Computed values

Q: What does BEEF-vdW give for trigonal Sr2SeH2 (space group P-3m1)?
A: The formation energy is -1.17 eV/atom.

Task: estimate the DFT-PBEsol result for BaLu2As2 (space group I4/mmm).
Answer: phonon-limited resistivity at 300 K 62.7 μΩ cm

Task: estimate the PET-OMat-S (machine-learned potential) result for orthorhombic Mg2Hg2STe2Se (space group Amm2).
Answer: bulk modulus 39 GPa

Task: estimate the r²SCAN+D3(BJ)-ATM result for cubic Cs2NaInH6 (cesium sodium indium hydride) (space group Fm-3m) (external pressure of 4.5 GPa).
Answer: static dielectric constant 8.1

Task: estimate the DFT-PBEsol result for rhombohedral TiBaO3 (external pressure of 16 GPa).
Answer: volume 11.6 Å³/atom
In experiments on TiBaO3 (R3m) at ambient pressure, the volume is 12.85 Å³/atom (diffraction).

Q: What does DFT-PBEsol give for tetragonal CsRbLi2Te2 (cesium rubidium lithium telluride) (space group P4mm)?
A: The formation energy is -1.07 eV/atom.

Task: estimate the HSE06+D3(BJ) result for orthorhombic CdSn3O4 (cadmium tin oxide) (space group Amm2) ((001)-plane biaxial strain: +2%) (remark: doubtful).
Answer: theoretical smallest direct gap 1.935 eV

Task: estimate the SevenNet-l3i5 (machine-learned potential) result for cubic CoGaGe (cobalt gallium germanide) (space group F-43m) (remark: without LO-TO splitting).
Answer: highest zone-center phonon frequency 227 cm-1

Q: What does DFT-PBEsol give for orthorhombic Y2AlSi2 (yttrium aluminum silicide) (space group Immm)?
A: The density of states within about 0.2 eV of the Fermi level is 0.486 states/eV per atom.

Q: What does DFT-PBEsol give for rhombohedral HgPbNaKCl6 (space group R3)?
A: The transverse speed of sound in a polycrystal is 1.246 km/s and the elastic Debye temperature is 137.4 K.

Q: What does DFT (r2SCAN) give for Sc5Al2N7 (space group R-3m) (+1% biaxial strain in the (0001) plane)?
A: The theoretical smallest direct gap is 1.776 eV.

Task: estimate the DFT (r2SCAN) result for rhombohedral Be2KBO3F2 (space group R32) ((10-10) plane strained biaxially by -2.25%, remaining dimensions unchanged).
Answer: lowest optical phonon at the zone centre (negative if imaginary) 69.87 cm⁻¹, mean electronic relative permittivity 2.181 and long-wavelength refractive index (mean over directions) 1.477
As measured, unstrained Be2KBO3F2 (R32) has a refractive index of 1.479 (single crystal, at 589.3 nm, in the basal plane).